Task: estimate the GGA-PBEsol result for the (10-10) CoCuSn2 surface (P-3m1) (film thickness 10.3 Å).
Answer: γ_surf 1.25 J/m²

As measured, the (110) surface of GaAs (F-43m) has an electron affinity of 4.07 eV (single crystal, (110) face, photoelectric threshold minus gap).
Q: What does PBE+D3(BJ) give for the (110) surface of zinc-blende GaAs (F-43m) (16.3 Å film)?
A: The CBM depth below vacuum is 4.06 eV.

Q: What does r²SCAN give for Al substituting for Ga (site 3 of 5) in InGa5P6 (P3m1) (1 in 15)?
A: The length of lattice vector a is 3.893 Å, the unit cell dimension c is 19.33 Å, the average bond length at the dopant site (4 nearest neighbors) is 2.372 Å and the atomic volume change ΔΩ/Ω0 is 0.094 %.

Q: What does PBE0@PBE give for HfSi2N4 (Pm)?
A: The theoretical band gap Eg is 4.47 eV.

Task: estimate the HSE06@PBE result for a 2D form of TlInAl2Br8 (P-1) (2 monolayers).
Answer: theoretical Eg (direct) 3.009 eV

Task: estimate the GW (G0W0@PBEsol) result for NaLi3H4 (Pm-3m).
Answer: theoretical band gap Eg 5.31 eV

Q: What does SevenNet-l3i5 (machine-learned potential) give for NaLiTaNbO6 (R3)?
A: The cell volume per atom is 11.8 A^3/atom.

Task: estimate the GGA-PBEsol result for the (11-20) surface of Sc2Ni2SnTe (R3m) (4.3 Å film).
Answer: theoretical band gap Eg 0.24 eV

Experiment gives PbS (Fm-3m) an electron affinity of 4.6 eV (300 K).
Q: What does SCAN give for the (110) surface of galena (PbS) (Fm-3m) (10.6 Å film)?
A: The CBM depth below vacuum is 4.34 eV.

Task: estimate the GGA-PBE result for the (1 1 0) tetragonal molybdenum digermanide surface (film thickness 4.7 Å).
Answer: mean nearest-neighbour distance 2.616 Å, vertical distance between the film's topmost and bottommost nuclei 2.650 Å and minimum interatomic distance 2.616 Å

Q: What does GGA-PBEsol give for the (11-20) HgZnTe2 surface (R3m) (film thickness 6.7 Å)?
A: The CBM depth below vacuum is 3.96 eV.

Q: What does GGA-PBEsol give for Ru substituting for Co in MoCoSi (F-43m) (25% Ru)?
A: The length of lattice vector a is 5.557 Å, the average bond length at the dopant site (8 nearest neighbors) is 2.471 Å and the atomic volume change ΔΩ/Ω0 is 3.705 %.

In the lab, LiGaSe2 (Pna21) shows a volume of 22.98 Å³/atom (diffraction).
Q: What does MACE-MPA-0+D3(BJ) (machine-learned potential) give for LiGaSe2 (R3m)?
A: The cell volume per atom is 22.8 A^3/atom.

Q: What does GGA-PBEsol give for NiAu (C2/m)?
A: The near-Fermi-level density of states (DOS, window half-width ≈ 0.2 eV) is 1.214 states/eV per atom, the average electron speed at the Fermi level is 2.278 10⁵ m/s, the near-EF spin polarization is -61.32 % and the maximum local spin moment is 0.411 μ_B.

Task: estimate the GGA-PBEsol result for RuIrPtNiAl4 (Pmmm).
Answer: ΔEf -0.84 eV atom⁻¹

Q: What does vdW-DF-cx give for a sheet of VSe2 (P-3m1) (1 layer) (remark: doubtful)?
A: The net magnetic moment μ is 0.14 μB per atom.

Task: estimate the rSCAN result for a (11-20) film of AuAg (about 7 Å thick, with Pt for the outermost Ag) (remark: doubtful).
Answer: WF 5.21 eV

Q: What does PET-OMat-S (machine-learned potential) give for GeSn2N4 (P21/m)?
A: The cell volume per atom is 15.6 A^3/atom.

Q: What does HSE06@PBE give for the (11-20) surface of Ca2SbCl (P3m1) (9.2 Å film)?
A: The theoretical band gap Eg is 1.91 eV.

Q: What does rev-vdW-DF2 give for Ge2SSe (P21/m)?
A: The hole conductivity effective mass (directional harmonic mean) is 0.472 m_0.

Task: estimate the r²SCAN result for B substituting for C in Ta3C2Si (P63/mmc) (6.25% B).
Answer: length of lattice vector a 3.172 Å, unit cell dimension c 17.67 Å, average bond length at the dopant site (6 nearest neighbors) 2.239 Å and atomic volume change ΔΩ/Ω0 0.344 %

Task: estimate the LDA result for the (11-20) surface of AgInSn (P3m1) (6.9 Å film).
Answer: near-Fermi-level density of states (DOS, window half-width ≈ 0.2 eV) 0.337 states/eV per atom

Task: estimate the GGA-PBE result for nitrogen-site sulfur (site 1 of 8) in Si5GeN8 (Pm) (1 in every 16 substituted).
Answer: energy of substitution 3.53 eV

Task: estimate the r²SCAN result for a neutral hafnium interstitial in tetragonal hafnium oxide (+2.25% biaxial (001) strain, 24-atom supercell, Hf-rich conditions) (remark: doubtful: it includes the strain energy of another functional's geometry).
Answer: formation enthalpy 4.95 eV

Task: estimate the GGA-PBEsol result for InAlNSb (P3m1).
Answer: length of lattice vector a 3.877 Å and unit cell dimension c 6.567 Å

Task: estimate the GGA-PBEsol result for the (11-20) MgCdZn3S5 surface (R3m) (film thickness 5.8 Å).
Answer: CBM depth below vacuum 3.60 eV

Q: What does GGA-PBEsol give for tellurium-site arsenic in CsAuTe (Pmma) (1-in-8 doping, with -2.4% equibiaxial strain parallel to (001))?
A: The length of lattice vector a is 5.781 Å, the length of lattice vector b is 5.259 Å, the unit cell dimension c is 7.391 Å, the average bond length at the dopant site (2 nearest neighbors) is 2.428 Å and the atomic volume change ΔΩ/Ω0 is 0.021 %.

Q: What does r²SCAN give for a neutral Y vacancy in Y2ScInN4 (I4/mmm) (32-atom cell, from the pure elements) (remark: doubtful: it includes the strain energy of another functional's geometry)?
A: The formation enthalpy is 9.78 eV.

Q: What does r²SCAN give for LaYTaNbO8 (C2) (remark: doubtful: it includes the strain energy of another functional's geometry)?
A: The ΔEf is -3.47 eV atom⁻¹.

Task: estimate the GGA-PBEsol result for a neutral titanium-on-selenium antisite in TiSe (titanium monoselenide) (Pnma) (32-atom simulation cell, Se-rich chemical potentials).
Answer: formation enthalpy 7.36 eV

Task: estimate the HSE06@PBE result for the (1 1 0) Cs3BrI2 surface (P4/mmm) (film thickness 6.3 Å).
Answer: CBM depth below vacuum 1.21 eV

Task: estimate the GGA-PBEsol result for a 2D form of Mo2ReS5Se (remark: doubtful).
Answer: WF 4.40 eV